{"compound": "chalcopyrite CdSiAs2", "space_group": "I-42d", "method": "r2SCANh", "calculated lowest direct bandgap [eV]": 1.61, "calculated E_g^SOC [eV]": 1.57, "D_calc [g cm⁻³]": 5.07, "E_compound − E_competing phases [meV per atom]": -52, "measured": "band gap = 1.6 eV, band gap = 1.55 eV (chalcopyrite, at Γ), density = 5.12 g/cm³ (chalcopyrite, from lattice constants)"}
{"compound": "hexagonal Cd3Si5Sr4", "space_group": "P-6m2", "method": "phonons alone in r2SCAN, at 300 K", "r2SCAN electron mean free path at 300 K, including any spin-orbit correction [nm]": 10.5, "phonon contribution to the electrical resistivity at 300 K [uOhm cm]": 51.06}
{"compound": "RbBiTe2", "space_group": "R-3m", "method": "strained cells' levels (r2SCAN, without spin-orbit coupling)", "deformation potential constant for holes [eV]": 1.8}
{"compound": "orthorhombic O4SrTe", "space_group": "Pbcn", "method": "G0W0 with the Bethe-Salpeter equation (from r2SCAN)", "calculated E_g^opt (G0W0+BSE) [eV]": 4.47, "lowest zero-momentum exciton energy E_X (G0W0/BSE) [eV]": 4.48, "calculated excitonic binding energy entering the optical bandgap [eV]": 0.93}
{"compound": "tetragonal Ca2FP", "space_group": "I4_1/amd", "method": "DFT (r2SCAN)", "formation energy [eV per atom]": -2.26}
{"compound": "microcline AlKO8Si3", "method": "Boltzmann equation in r2SCAN", "fractional contribution of intermode tunnelling to κ_ph at T = 300 K from the phonon Boltzmann equation in r2SCAN [%]": 25.51, "κ_L,max/κ_L,min at 300 K (r2SCAN, BTE)": 1.52, "300 K lattice thermal conductivity (LTC) in the lowest-κ direction from r2SCAN Boltzmann transport calculations [W/(m K)]": 1.71, "mean ratio of phonon line width to phonon frequency at 300 K (DFT-BTE, r2SCAN) [%]": 3.43, "lattice thermal conductivity (κ_xx + κ_yy + κ_zz)/3 at 300 K (r2SCAN, BTE) [W/(m K)]": 2.20, "mean phonon thermal conductivity κ_ph at 300 K and 20 nm grain size calculated with the r2SCAN functional [W/(m K)]": 1.71, "measured": "thermal conductivity = 2.41 W/(m K) (microcline, 298 K)"}
{"compound": "orthorhombic SiTe", "space_group": "Cmc2_1", "system": "temperature: 300, mass of: Si, mass: 107.2", "method": "Boltzmann equation in r2SCAN+rVV10, with Si's mass set to 107.2", "wave-like tunneling fraction of the lattice thermal conductivity at 300 K from the Boltzmann transport equation in r2SCAN with the mass of one element altered [%]": 0.27, "relative weight of four-phonon processes in the scattering of heat-conducting phonons at 300 K after changing the mass of one atomic species (r2SCAN Boltzmann transport) [%]": 10.8, "phonon mean free path at 50% cumulative lattice thermal conductivity at 300 K (BTE, r2SCAN, one element's mass changed) [nm]": 45.4, "κ_ph,a (300 K, r2SCAN BTE, modified mass for one atomic species) [W/(m K)]": 11.72, "κ_L along b at 300 K (r2SCAN, phonon BTE, modified mass for one element) [W/(m K)]": 1.32, "c-axis lattice thermal conductivity at 300 K from the Boltzmann transport equation in r2SCAN with the atomic mass of one element altered [W/(m K)]": 12.32}
{"compound": "orthorhombic AgSbTe", "space_group": "Pnma", "method": "hybrid DFT (HSE06)", "magnetic moment [Bohr magnetons per atom]": 0.00}
{"compound": "tetragonal Hf3Sn", "space_group": "I4/mmm", "system": "(114) face", "method": "DFT (r2SCAN)", "surface energy γ [J m⁻²]": 1.82}
{"compound": "orthorhombic Ag3PS2Te2", "space_group": "Pmn2_1", "method": "DFT (r2SCAN)", "V/N [Å^3/atom]": 25.1}
{"compound": "Ti3CBi", "space_group": "Pm-3m", "method": "r2SCAN, with independent particles", "193 nm k value of the film": 2.29, "Re(ñ) of the film at 193 nm": 1.30, "layer thickness d (OD = 3, λ = 193 nm) [nm]": 48}
{"compound": "orthorhombic Mo2Se3Te", "space_group": "Pbcm", "system": "temperature: 300, bands: hse06, carriers: electrons, doping: 19", "method": "AMSET without the carriers' screening of phonons (r2SCAN's bands fitted to HSE06's, with spin-orbit coupling)", "thermoelectric power from AMSET for 10¹⁹ electrons/cm³ at 300 K [μV K⁻¹]": -376}
{"compound": "tetragonal AlRe2Si3", "space_group": "P4mm", "method": "DFT (r2SCAN)", "D_calc [g cm⁻³]": 10.11, "E_compound − E_competing phases [meV per atom]": 99, "energy of cohesion [eV per atom]": 5.80, "electronic DOS g(E_F) [per eV per atom]": 0.27}
{"compound": "tetragonal LiRbSe", "space_group": "P4/nmm", "method": "hybrid DFT (HSE06)", "κ_L along a at 300 K (HSE06, BTE) [W/(m K)]": 2.14, "κ_lat along the b axis at 300 K from the phonon Boltzmann equation in HSE06 [W/(m K)]": 2.14, "BTE-predicted c-direction phonon thermal conductivity κ_ph at 300 K in HSE06 [W/(m K)]": 1.11, "phonon mean free path at 50% cumulative lattice thermal conductivity at 300 K (BTE, HSE06) [nm]": 11.6, "average isotopically pure lattice thermal conductivity at 300 K (BTE, HSE06) [W/(m K)]": 1.82, "Γ_4ph/Γ_total of heat-carrying modes (300 K, BTE, HSE06) [%]": 15.0}
{"compound": "monoclinic As2Ba", "space_group": "Pc", "method": "r2SCAN+rVV10", "magnetic moment [Bohr magnetons per atom]": 0.00}
{"compound": "YAgTe2", "space_group": "P-421m", "method": "DFT (r2SCAN)", "formation energy [eV per atom]": -1.10}